Simulation summary

When BeO (beryllium monoxide) (F4̄3m, No. 216) is calculated with MS-PBEl, the average volume per atom is 7.0 A^3/atom. Experiment gives BeO (P63mc) a volume of 6.90 Å³/atom (diffraction).
When LuSc₃O₆ (R3, No. 146) is calculated with DFT-r2SCAN, the cell parameter a is 5.408 Å, the lattice constant c is 14.35 Å, the crystallographic density D_x is 5.563 g/cc, the avg. NN distance r_NN is 2.076 Å and the mean Sc–neighbor distance (6 nearest neighbors) is 2.133 Å.